Computed values

DFT (PBEsol) gives arsenic substituting for silicon (AsSi) in WSi (P4/nmm) (site fraction 1/16) an energy of substitution of 0.77 eV. r2SCAN+SOC predicts that the (100) surface of Sn2HgS3 (I4/mmm) (8.1 Å film) has an E_vac − E_CBM of 3.54 eV. DFT (PBEsol) gives Fe3Ni5 (Cmmm) a DOS within ~0.4 eV of EF of 0.870 states/eV per atom, a spin polarisation near the Fermi level of -48.33 %, a GH of 105.4 GPa, a Young's modulus E in the Hill approximation of 272.9 GPa, a maximum phonon frequency at Γ (simulation cell) of 297.1 cm⁻¹ and a highest spin magnetic moment among all atomic sites of 2.733 μB. SevenNet-0 (machine-learned potential) gives CsLaTe2 (R-3m) an enthalpy of formation of -1.54 eV atom⁻¹. DFT (PBEsol) gives LaAgInGa (F-43m) a mean atomic volume of 22.3 Å³/atom. rMS-RPBEl gives InPd4Sb3(010) (Imm2) (11.2-Å-thick slab) a work function Φ of 4.77 eV. SevenNet-l3i5 (machine-learned potential) predicts that Pd6Au2Ag (C2/m) has a GH of 44.62 GPa, a Young's modulus E in the Hill approximation of 122.0 GPa, a ν_VRH of 0.367, a polycrystalline longitudinal elastic wave velocity vl of 4.057 km/s, an isotropic aggregate VS of 1.857 km/s and an elastic Debye temperature θD of 245.9 K. r2SCAN meta-GGA predicts that bismuth substituting for phosphorus (BiP) in 3C-GaP (site fraction 1/16) has a theoretical maximum bandgap in the neighbourhood of the Fermi energy of 1.466 eV and a theoretical energy gap between occupied and unoccupied states of 1.466 eV. In the lab, undoped GaP (F-43m) shows a band gap of 2.2 eV (surface-barrier photoresponse). HSE12 predicts that a neutral missing yttrium atom (VY) in YPt4GaAl2 (R-3m) (simulation box of 32 atoms) has a DOS within ~0.4 eV of EF of 0.262 states/eV per atom. MS1 gives neutral interstitial helium (He(i)) in Pd7Ag (Fm-3m) (simulation box of 32 atoms) a DOS within ~0.4 eV of EF of 1.276 states/eV per atom. r2SCAN+D3(BJ) gives Ta8SbS15 (P3m1) a DOS within ~0.4 eV of EF of 0.571 states/eV per atom. r2SCAN meta-GGA predicts that Ta2V2C3 (P-1) has a DOS within ~0.4 eV of EF of 0.473 states/eV per atom. HSE06 hybrid DFT gives a (001) slab of ScZnIn2 (film thickness ca. 7 Å, {0001} surface in the underlying hexagonal setting, Ga substitution at the outermost In positions) a work function Φ of 3.75 eV. AM05 gives the (11-20) surface of Hf2Ta2CN3 (P-3m1) (6.1 Å film) a work function Φ of 3.55 eV. r2SCAN meta-GGA predicts that CoNiCu2(11-20) (R3m) (3.7-Å-thick slab) has a work function Φ of 4.33 eV. RS-DDH gives ZrMo2O8 (P-3m1) a theoretical maximum bandgap in the neighbourhood of the Fermi energy of 5.288 eV and a theoretical energy gap between occupied and unoccupied states of 5.288 eV. SCAN+rVV10 gives SnGeBi2Se5 (Cm) (remark: doubtful: the gap is so narrow that the bands may be inverted) a hole effective mass mh* harmonically averaged over directions of 0.309 mₑ. PBEsol+DMFT gives VSe2 (R3m) a largest lasting magnetic moment of any d shell in the paramagnetic regime of 0.577 μB, a max. instantaneous d moment of 1.862 μB and a quasiparticle mass enhancement 1/Z of 1.603. DFT (PBEsol) gives a neutral missing oxygen atom (VO) (4-fold site) in YWO4 (Cmmm) (24-atom simulation cell, with respect to the elemental phases) (remark: doubtful: the cell isn't fully relaxed) a ΔEf of 4.08 eV. DFT-LDA gives L10 FeNi(110) (P4/mmm) (7.0-Å-thick slab) a net magnetization of 1.67 μB per atom. r2SCAN meta-GGA predicts that a neutral missing magnesium atom (VMg) (site 2 of 2) in Mg2IrInO6 (R3) (40-atom simulation cell, with respect to the elemental phases) (remark: not the ground state; doubtful) has a ΔEf of 6.00 eV. r2SCAN meta-GGA gives La2Ir2AlGa2 (Cm) a DOS within ~0.4 eV of EF of 0.555 states/eV per atom, a GH of 38.75 GPa, a Young's modulus E in the Hill approximation of 103.6 GPa, a mixing energy relative to La2Ir2Al3 and La2Ir2Ga3 in the C2/m structure of 4.106 meV/atom, a ν_VRH of 0.337 and a polycrystalline longitudinal elastic wave velocity vl of 4.078 km/s. DFT (PBEsol) gives Y2Si2O7 (P43212) an enthalpy of formation of -3.30 eV atom⁻¹. r2SCAN+SOC predicts that Ca2VIr3 (P63/mmc) has a DOS within ~0.4 eV of EF of 0.711 states/eV per atom.